tetragonal Cd2HgZnTe4 (P-42m), neutral Cd_Hg, 32-site supercell by HSE06 => mean radial displacement of the defect's first coordination shell (positive outward) -0.002 Å, greatest distance moved by any host atom 0.002 Å
hexagonal TaNb2VN4 (P-6m2), Ti_V, 1 out of 4 by PBEsol => substitutional energy -0.89 eV
MgIn3Sn2, (010) film, with a thickness of about 14 Å, orientation given in the ordered crystal's own axes by LDA (remark: doubtful) => DOS within ~0.2 eV of E_F 0.523 states/eV per atom
B-vanadium(V) oxide by HSE06 => calculated width of the largest electronic gap close to E_F 2.633 eV, calculated HOMO-LUMO gap 2.633 eV; vs experiment: V2O5 (orthorhombic layered (Pmmn)): optical gap 2.3 eV (single crystal, 300 K, transmission EELS)